DFT results

zinc-blende cadmium(II) telluride, +0.5% biaxial strain in the (001) plane by PET-OMAD-S+D3(BJ) (machine-learned potential) => volume 33.0 Å³ per atom [experiment: unstrained CdTe (F-43m): volume = 34.01 Å³/atom (diffraction)]
NiAs-type SnCu (P6$_3$/mmc) by PBEsol => lattice constant a 4.118 Å, lattice constant c 4.981 Å, density 8.276 g/cm³, mean distance to the nearest neighbour 2.587 Å, shortest distance from Sn to its first shell of neighbours 2.684 Å, longest distance from Sn to its first shell of neighbours 2.684 Å [experiment: a = 4.198, c = 5.096 Å (NiAs type, 298 K)]